First-principles data

## CuInSe2 (R3m), on the lattice of CuInS2
DFT-LDA results
average DOS within approximately ±0.2 eV of the Fermi level: 0.066 states/eV per atom

## Ni$_{2}$In$_{3}$ (P$\bar{3}$m1)
DFT (PBEsol) results
average DOS within approximately ±0.2 eV of the Fermi level: 0.333 states/eV per atom
isotropically averaged Drude plasma energy: 5.203 eV
free-carrier plasma energy in the ab plane: 5.563 eV
Drude ħω_p (c-axis component): 4.395 eV
ρ$_{0λ}$ averaged over transport directions: 13.97 10⁻¹⁶ Ω m²
ρλ figure of merit for basal-plane transport: 12.44 10⁻¹⁶ Ω m²

## rock-salt SnAs (Fm-3m), at 3 GPa
DFT-LDA results
average DOS within approximately ±0.2 eV of the Fermi level: 0.295 states/eV per atom
mean magnitude of the group velocity on the Fermi surface: 15.69 10⁵ m/s

## Ga$_{3}$PSb$_{2}$ (P3m1), +1.5% shear strain between [0001] and [11-20]
DFT (PBEsol) results
average DOS within approximately ±0.2 eV of the Fermi level: 0.050 states/eV per atom
strain-induced change in total energy: 0.563 meV per atom
τ: 0.469 GPa

## Sn2SSeTe2 (P3m1), +2% biaxial strain in the (0001) plane
r2SCAN+D3(BJ) results
average DOS within approximately ±0.2 eV of the Fermi level: 0.193 states/eV per atom
strain-induced change in total energy: 6.623 meV per atom
average in-plane normal stress (+ tensile, − compressive): 1.806 GPa

## hexagonal close-packed Ti, +3.6% shear strain between [0001] and [11-20]
DFT (PBEsol) results
average DOS within approximately ±0.2 eV of the Fermi level: 1.146 states/eV per atom
mean magnitude of the group velocity on the Fermi surface: 2.624 10⁵ m/s
isotropically averaged Drude plasma energy: 3.909 eV
ρ$_{0λ}$ averaged over transport directions: 11.24 10⁻¹⁶ Ω m²
strain-induced change in total energy: 3.232 meV per atom
τ: 1.574 GPa
expt.: unstrained Ti (P63/mmc): plasma energy 2.52 eV (Drude fit by eye to infrared optical constants)

## Co2Al3 (P-3m1)
hybrid DFT (HSE06) results
average DOS within approximately ±0.2 eV of the Fermi level: 0.552 states/eV per atom
G$_{VRH}$: 83.92 GPa
Young's modulus (Voigt–Reuss–Hill average): 213.5 GPa
elastic constant C$_{11}$: 270.6 GPa
elastic constant C$_{12}$: 107.9 GPa
elastic constant C$_{13}$: 83.57 GPa

## Co$_{3}$PtMn$_{4}$ (Im$\bar{3}$m)
DFT (PBEsol) results
average DOS within approximately ±0.2 eV of the Fermi level: 0.694 states/eV per atom
spin polarization P close to the Fermi level: 79.26 %
G$_{VRH}$: 102.7 GPa
Young's modulus (Voigt–Reuss–Hill average): 265.1 GPa
elastic constant C$_{11}$: 302.7 GPa
elastic constant C$_{12}$: 166.0 GPa

## Mg2ZrPt3 (P4/mmm), on the lattice of Mg2TaPt3
optB86b-vdW results
average DOS within approximately ±0.2 eV of the Fermi level: 0.392 states/eV per atom

## Mg$_{5}$InZn (P4/mmm)
optB86b-vdW results
remark: doubtful: the k-mesh, or the interpolation on it, may be too coarse
average DOS within approximately ±0.2 eV of the Fermi level: 0.418 states/eV per atom

## Mo3Rh (P63/mmc), on the lattice of Ru3Rh
DFT (r2SCAN) results
average DOS within approximately ±0.2 eV of the Fermi level: 1.126 states/eV per atom

## VInO$_{2}$ (R$\bar{3}$m)
hybrid DFT (HSE06) results
remark: doubtful: the cells may be in different spin or electronic states, so their differences needn't come from the stated change
average DOS within approximately ±0.2 eV of the Fermi level: 0.034 states/eV per atom

## Li4CuSi (P4/mmm)
AM05 results
average DOS within approximately ±0.2 eV of the Fermi level: 0.321 states/eV per atom

## ZrAu (Cmcm), on the lattice of ZrRh
DFT (r2SCAN) results
average DOS within approximately ±0.2 eV of the Fermi level: 0.880 states/eV per atom
mean magnitude of the group velocity on the Fermi surface: 2.908 10⁵ m/s
isotropically averaged Drude plasma energy: 3.982 eV
ρ$_{0λ}$ averaged over transport directions: 11.56 10⁻¹⁶ Ω m²

## SrAgO$_{2}$ (P4/mmm), -0.8% uniaxial strain along [001]
hybrid DFT (HSE06) results
average DOS within approximately ±0.2 eV of the Fermi level: 0.127 states/eV per atom
strain-induced change in total energy: 0.437 meV per atom
uniaxial stress (tension positive): -1.122 GPa

## ZrIn$_{2}$Ga (I4/mmm), at 0.5 GPa
DFT-LDA results
average DOS within approximately ±0.2 eV of the Fermi level: 0.290 states/eV per atom
mean magnitude of the group velocity on the Fermi surface: 7.383 10⁵ m/s

## IrSnSe$_{4}$ (C2/m), -1.6% biaxial strain in the (100) plane
DFT (r2SCAN) results
average DOS within approximately ±0.2 eV of the Fermi level: 0.635 states/eV per atom

## CaGaSi (Pmmm), on the lattice of SrGaSi
HSE12+SOC results
average DOS within approximately ±0.2 eV of the Fermi level: 0.277 states/eV per atom

## CaAg$_{2}$Ga$_{3}$ (P6/mmm)
hybrid DFT (HSE06) results
average DOS within approximately ±0.2 eV of the Fermi level: 0.221 states/eV per atom

## Y$_{3}$SiC (Pm$\bar{3}$m), on the lattice of Sc3SiC
DFT (PBEsol) results
average DOS within approximately ±0.2 eV of the Fermi level: 0.311 states/eV per atom

## Sr2CuO3 (Immm)
LAK results
average DOS within approximately ±0.2 eV of the Fermi level: 0.115 states/eV per atom

## Ta2CrFe (Fm-3m), +1% biaxial strain in the (001) plane
TM results
average DOS within approximately ±0.2 eV of the Fermi level: 0.361 states/eV per atom
mean magnitude of the group velocity on the Fermi surface: 3.594 10⁵ m/s
strain-induced change in total energy: 4.668 meV per atom
average in-plane normal stress (+ tensile, − compressive): 5.227 GPa

## Sb$_{2}$S (P4/nmm)
optB88-vdW results
average DOS within approximately ±0.2 eV of the Fermi level: 0.560 states/eV per atom

## BaLaNi$_{2}$P$_{2}$ (P$\bar{3}$m1)
LDA (VWN) results
average DOS within approximately ±0.2 eV of the Fermi level: 0.413 states/eV per atom